{"compound": "ZnGa2Te4", "space_group": "R-3m", "method": "HISS+SOC", "calculated smallest direct gap [eV]": 0.885, "measured": "ZnGa2Te4 (defect chalcopyrite, I-4): band gap 1.35 eV (298 K, structure uncertain)"}
{"compound": "rhombohedral SrPdH₆", "space_group": "#166", "system": "[0001] axis strained uniaxially by -1.5%", "method": "HSE06", "calculated smallest direct gap [eV]": 3.469}
{"compound": "tetragonal KMgBi", "space_group": "#129", "system": "P = 2 GPa", "method": "HSE06", "calculated smallest direct gap [eV]": 1.237, "measured": "KMgBi (P4/nmm) at ambient pressure: band gap 0.02 eV (single crystal, 5.2 K, scanning tunnelling spectroscopy)"}
{"compound": "TiO₂-II", "space_group": "#60", "system": "-1.5% biaxial strain in (001), no Poisson relaxation", "method": "MVS", "calculated smallest direct gap [eV]": 3.193, "measured": "unstrained TiO2 (anatase, I41/amd): smallest direct gap 3.98 eV (experiment quoted from earlier work)"}
{"compound": "Mg2Al2S3Te2", "space_group": "P-3m1", "method": "r2SCAN+D4", "calculated smallest direct gap [eV]": 3.238}
{"compound": "cubic FrCsPb₂F₆", "space_group": "#225", "method": "B3LYP", "calculated smallest direct gap [eV]": 4.521}
{"compound": "orthorhombic Ga₃AlP₃Sb", "space_group": "#38", "system": "lattice parameters set to Ga₃AlP₃As values", "method": "M08-HX", "calculated smallest direct gap [eV]": 3.103}
{"compound": "rhombohedral Al4C3", "space_group": "R-3m", "system": "-3% biaxial strain in the (10-10) plane, other dimensions held", "method": "HSE06", "calculated smallest direct gap [eV]": 2.797}
{"compound": "triclinic ZnSc₂SeTe₃", "space_group": "#1", "method": "HSE06", "calculated smallest direct gap [eV]": 2.312}
{"compound": "2H-AlN", "system": "-2.4% biaxial strain in (112̄0), no Poisson relaxation", "method": "DD-r2SCANH", "calculated smallest direct gap [eV]": 6.985, "measured": "unstrained AlN (wurtzite, P63mc): band gap 6.2 eV (298 K)"}
{"compound": "CaC2-III", "space_group": "C2/m", "method": "evGW0@PBEsol", "calculated smallest direct gap [eV]": 4.862}
{"compound": "SC16 AlAs", "system": "lattice parameters set to GaAs values", "method": "M06-SX", "calculated smallest direct gap [eV]": 1.166, "measured": "unstrained AlAs (zinc blende, F-43m): smallest direct gap 3.03 eV (300 K)"}